DFT results

| formula | symmetry | system | method | remark | work function [eV] | observed |
|---|---|---|---|---|---|---|
| monoclinic HfZrS₂Te₂ | Pm | 2D sheet, layer count 2 | DFT (LDA) | doubtful | 5.14 | - |
| (010) orthorhombic TiMoCo surface | Ima2 | 11.7 Å thick layer | DFT-PBEsol | - | 3.77 | - |
| CaPd2P2 | I4/mmm | (100) surface, 4.1 Å film | DFT-PBE | doubtful | 3.77 | - |
| (101̄0) rhombohedral CoAg surface | R3̄m | 4.6 Å thick layer | BLYP | - | 4.13 | - |
| (101̄0) NiAs-type VP surface | P6₃/mmc | 5.4 Å thick layer | DFT-PBE | - | 4.89 | - |
| AuSn | - | (101̄0) thin film, ca. 8 Å thick, outermost tin exchanged for copper | DFT-PBEsol | - | 4.96 | - |
| HfSn2 | P6222 | (0001) surface, 5.1 Å film | DFT-r2SCAN | - | 3.85 | - |
| (100) monoclinic Sc₄AlN₅ surface | C2/m | 13.5 Å thick layer | DFT-PBEsol | - | 3.26 | - |
| (010) orthorhombic InS surface | - | 21.4 Å thick layer | DFT (LDA) | - | 4.49 | - |
| 1T-TaS₂ | - | 2D sheet, layer count 2 | r²SCAN+D3(BJ) | - | 5.13 | TaS2 (P-3m1): work function = 5.2 eV |
| (100) rutile VO₂ surface | - | 9.1 Å thick layer | DFT-PBEsol | - | 5.70 | VO2 (P21/c): work function = 4.81 eV |
| MoPt | Pmma | (100) surface, 9.0 Å film | DFT-PBE | - | 5.11 | - |
| rhombohedral graphite (C) | R3̄m | 2D sheet, layer count 3 | DFT (LDA) | doubtful | 4.51 | C (graphene, P63/mmc): work function = 4.6 eV (monolayer) |
| Ag | - | (001) thin film, ca. 8 Å thick, outermost silver exchanged for platinum | DFT-PBEsol | - | 5.83 | - |
| (111) Cu3Au-type TiPt₃ surface | - | 11.3 Å thick layer | DFT-r2SCAN | - | 5.27 | work function = 5.02 eV (single crystal, (111) face, ultraviolet photoelectron spectroscopy) |
| Mn2RuPtP2 | Pmn21 | (100) surface, 5.4 Å film | DFT-r2SCAN | - | 4.62 | - |
| (010) orthorhombic TiSi surface | Cmmm | 8.4 Å thick layer | DFT-PBEsol | - | 3.37 | - |
| (112̄0) α-MoB₂ surface | P6/mmm | 6.0 Å thick layer | DFT-r2SCAN | - | 5.33 | - |
| (101̄0) trigonal Ti₃CN₂ surface | P3̄m1 | 5.2 Å thick layer | DFT-PBEsol | - | 3.84 | - |
| AuAg₃ | - | (111) thin film, ~10 Å thick | DFT-PBE | - | 4.57 | - |
| (110) β-NiMn surface | - | 8.3 Å thick layer | vdW-DF-cx | - | 4.39 | - |
| WMoO₆ | - | Nb incorporated on the W sublattice (NbW) in a sheet, site fraction 1/4 | DFT-PBE | doubtful | 9.09 | - |
| (001) orthorhombic FeB surface | Cmcm | 10.3 Å thick layer | DFT-PBE | - | 4.96 | FeB (Pnma): work function = 3.6 eV |
| Nb2AsP | Imm2 | (010) surface, 6.8 Å film | DFT (LDA) | - | 4.85 | - |